DFT results

Within r²SCAN+rVV10, YCuBi2 (P4/nmm) is found to have a theoretical Eg (with SOC) of 0.00 eV.

Within r2SCAN, YZrAu (P21/m) is found to have a theoretical Eg (with SOC) of 0.00 eV.

Within r2SCAN, Hf4Co4Si7 (I4/mmm) is found to have a theoretical Eg (with SOC) of 0.00 eV.

Lu7Ni2Te2 (Imm2) was studied in r2SCAN, where its theoretical Eg (with SOC) equals 0.00 eV.

SrTaRuAs2 (I-4m2) was studied in r2SCAN, where its theoretical Eg (with SOC) equals 0.00 eV.

Sr3GaSb (C2/m) was studied in HSE06, where its theoretical Eg (with SOC) equals 0.00 eV.

ScIrSn (P63/mmc) was studied in r2SCAN, where its theoretical Eg (with SOC) equals 0.00 eV.

Within r2SCAN, HfPt7Ge2 (I4/mmm) is found to have a theoretical Eg (with SOC) of 0.00 eV.

Within HSE06, Y6PtS5 (C2/m) is found to have a theoretical Eg (with SOC) of 0.00 eV.

CrAu14Sn (Amm2) was studied in r2SCAN, where its theoretical Eg (with SOC) equals 0.00 eV.

Sr2NiIr3Si4 (P-4m2) was studied in r2SCAN, where its theoretical Eg (with SOC) equals 0.00 eV.

AlGeTe3 (Cmc21) was studied in HSE06, where its theoretical Eg (with SOC) equals 0.00 eV.

Within r2SCAN, Co3Ir (I4/mmm) is found to have a theoretical Eg (with SOC) of 0.00 eV.

RbLiUTe3 (P21/m) was studied in r²SCAN+rVV10, where its theoretical Eg (with SOC) equals 0.00 eV.

Within HSE06, BaCa2Ag2Sn2 (R-3m) is found to have a theoretical Eg (with SOC) of 0.00 eV.

Within r2SCAN, MoMnIr6 (P4/mmm) is found to have a theoretical Eg (with SOC) of 0.00 eV.

TiWC (P21/c) was studied in r2SCAN, where its theoretical Eg (with SOC) equals 0.00 eV.

Sr2RuInN (P4/mmm) was studied in HSE06, where its theoretical Eg (with SOC) equals 0.00 eV.

Within r2SCAN, Sc8IrAg2 (C2/m) is found to have a theoretical Eg (with SOC) of 0.00 eV.

Ba2Pd6PtP (C2/m) was studied in r2SCAN, where its theoretical Eg (with SOC) equals 0.00 eV.

Within r2SCAN, Sr2Mg4AlSn3 (P-4m2) is found to have a theoretical Eg (with SOC) of 0.00 eV.

As measured, Ni3Bi2S2 (C2/m) has a band gap of 0 eV (a metal, no gap). Ni3Bi2S2 (R-3m) was studied in r2SCAN, where its theoretical Eg (with SOC) equals 0.00 eV.

Within r²SCAN+rVV10, ScUTe3 (Cmcm) is found to have a theoretical Eg (with SOC) of 0.00 eV.

Within HSE06, BaAu2BiAs (P21/m) is found to have a theoretical Eg (with SOC) of 0.00 eV.

Ni2Pt3Au (P4/mmm) was studied in r2SCAN, where its theoretical Eg (with SOC) equals 0.00 eV.

TaCoB (Pmmn) was studied in r2SCAN, where its theoretical Eg (with SOC) equals 0.00 eV.

Within HSE06, Y4Te3 (I-43d) is found to have a theoretical Eg (with SOC) of 0.00 eV.

RaYbAgS3 (C2/m) was studied in r2SCAN, where its theoretical Eg (with SOC) equals 0.00 eV.

Within r2SCAN, Ba8NiPdAu2 (P2/m) is found to have a theoretical Eg (with SOC) of 0.00 eV.

Y6Ge2Te3Se (C2/m) was studied in r²SCAN+rVV10, where its theoretical Eg (with SOC) equals 0.00 eV.

Within r2SCAN, Sc11Ru4Sn9 (Cmmm) is found to have a theoretical Eg (with SOC) of 0.00 eV.

Within HSE06, AuGeAs2 (I-42d) is found to have a theoretical Eg (with SOC) of 0.00 eV.